How well do first-principles methods describe Ti2CS MAX phase?

Poisson's ratio: calculated: PBEsol 0.203; SCAN 0.201; RPBE 0.2; HSE06 0.203; PBE 0.203; PBE0 0.215; r²SCANh 0.205; AM05 0.202; r2SCAN 0.201; LDA 0.206; r²SCAN0 0.215; revPBE+D3 0.195; LAK 0.197; r²SCAN+D3 0.2 | experiment: 0.16 (ultrasonic pulse-echo sound velocities)
Thermal expansion at 300 K: calculated: PET-OMAD, quasi-harmonic to first order (on a structure that the potential relaxed and DFT didn't), by a learned potential 7.4 10⁻⁶/K; PBEsol, fully quasi-harmonic 7.1 10⁻⁶/K; PBEsol, quasi-harmonic to first order 6.9 10⁻⁶/K | experiment: 9.3 10⁻⁶/K (polycrystal, 298 to 1473 K, dilatometry)
Young's modulus: calculated: r2SCAN 338 GPa; LDA 369 GPa; HSE06 355 GPa; PBEsol 350 GPa; BEEF-vdW 318 GPa; optB88-vdW 322 GPa; r²SCAN0 347 GPa; LAK 332 GPa; vdW-DF-cx 344 GPa; OFR2 338 GPa; SCAN 344 GPa; PBE 321 GPa; PBE0 341 GPa; PBE+D3 352 GPa | experiment: 292 GPa (hexagonal MAX phase, polycrystal, 298 K, sound velocities); 290 GPa (211 MAX phase); 316 GPa (polycrystal)
Transverse speed of sound: calculated: r²SCAN+D4 5.54 km/s; PBE 5.36 km/s; AM05 5.51 km/s; BLYP 5.15 km/s; r2SCAN 5.5 km/s; LDA 5.58 km/s; revPBE+D3 5.61 km/s; RPBE 5.27 km/s; PBEsol 5.5 km/s; r²SCAN+D3 5.58 km/s; vdW-DF3-opt2 5.45 km/s; MS2 5.55 km/s; vdW-DF-cx 5.48 km/s; revTPSS 5.51 km/s | experiment: 5.2 km/s (hexagonal 211 MAX phase, ceramic, 300 K, ultrasonic echo-pulse); 5248 m/s, or 5.248 km/s (polycrystal)
Volume: calculated: PBE+D3 12.06 Å³/atom; HSE06 12.2 Å³/atom; r2SCAN 12.46 Å³/atom; BLYP 13.07 Å³/atom; revPBE+D3 11.82 Å³/atom; PBEsol 12.09 Å³/atom; LDA 11.85 Å³/atom; r²SCAN0 12.2 Å³/atom; PW91 12.54 Å³/atom; revTPSS 12.34 Å³/atom; PBE0 12.19 Å³/atom; r²SCAN+rVV10 12.38 Å³/atom; PBE 12.51 Å³/atom; vdW-DF3-opt2 12.29 Å³/atom | experiment: 12.49 Å³/atom (diffraction)
Density: calculated: r2SCAN 4.66 g/cm³; r²SCAN+rVV10 4.69 g/cm³; PBE 4.637 g/cm³; PBEsol 4.801 g/cm³ | experiment: 4.62 g/cm³ (theoretical density from lattice parameters); 4.644 g/cm³ (Ti4C2S2 type, hexagonal, 298 K, theoretical density from lattice constants); 4.6 g/cm³ (polycrystal, spark plasma sintered)
Debye temperature: calculated: LDA 803 K; LAK 775 K; HSE06 795 K; PBE 758 K; PBEsol 786 K; MS2 786 K; vdW-DF2 703 K; PBE+D3 789 K; revPBE+D3 806 K; vdW-DF-cx 781 K; HSE06+D3 835 K; PBE0 777 K; r2SCAN 778 K; OFR2 775 K | experiment: 745 K (hexagonal 211 MAX phase, ceramic, 300 K, from elastic constants, ultrasonic time-of-flight); 611 K (211 MAX phase, calorimetric); 765 K (hexagonal 211 MAX phase, ceramic, calorimetric, specific heat)
Lattice constant a: calculated: r2SCAN 3.205 Å; HSE06 3.176 Å; revPBE+D3 3.141 Å; optB86b-vdW 3.187 Å; r²SCAN+rVV10 3.195 Å; PBE 3.203 Å; MS2 3.194 Å; rVV10 3.228 Å; vdW-DF-cx 3.175 Å; r²SCAN0 3.179 Å; r²SCANh 3.192 Å; PBE0 3.176 Å; PBEsol 3.166 Å; LDA 3.141 Å | experiment: 3.204 Å (hexagonal 211 MAX phase, ceramic)
Longitudinal speed of sound: calculated: PBEsol 9.02 km/s; revPBE+D3 9.12 km/s; rev-vdW-DF2 8.9 km/s; r2SCAN 8.99 km/s; LDA 9.17 km/s; vdW-DF-cx 8.98 km/s; optB88-vdW 8.81 km/s; BEEF-vdW 8.73 km/s; PBE+D3 9.01 km/s; BLYP 8.46 km/s; revPBE 8.65 km/s; RPBE 8.61 km/s; AM05 9.01 km/s; PBE 8.78 km/s | experiment: 8200 m/s, or 8.2 km/s (polycrystal)
Shear modulus: calculated: r2SCAN 141 GPa; B3LYP 125 GPa; optB88-vdW 133 GPa; PBE 133 GPa; PBEsol 145 GPa; vdW-DF3-opt2 140 GPa; LDA 153 GPa; rev-vdW-DF2 139 GPa; revPBE 128 GPa; rVV10 127 GPa; PBE0 140 GPa; LAK 138 GPa; HSE06 147 GPa; revTPSS 143 GPa | experiment: 128 GPa (hexagonal MAX phase, polycrystal, 298 K, sound velocities)